| compound | symmetry | experimental value | theory | remark | result |
|---|---|---|---|---|---|
| SnSb₂Te₄ | R3m | SnSb2Te4 (R-3m): thermal conductivity = 0.56 W/(m K) (320 K, less the electrons' part) | r2SCAN+rVV10 | without scattering by electrons; metallic, and in good metals electrons carry most of the heat; the lattice part leaves out scattering by electrons, so may be too high | phononic thermal conductivity κph parallel to the crystallographic a axis at 300 K from the BTE at the r2SCAN level 1.59 W/m·K; r2SCAN lattice thermal conductivity κL in the b direction at 300 K from the phonon Boltzmann equation 1.59 W/m·K; r2SCAN BTE lattice thermal conductivity along c at 300 K 0.47 W/m·K; directionally averaged lattice thermal conductivity κl at 300 K for a monoisotopic composition (Peierls–Boltzmann equation, r2SCAN) 1.22 W/m·K; r2SCAN Boltzmann-transport lattice thermal conductivity κl along the best-conducting direction at 300 K 1.59 W/m·K |
| CuPt₂SnO₇ | P1̄ | - | r2SCAN+U | - | volume 11 Å^3/atom |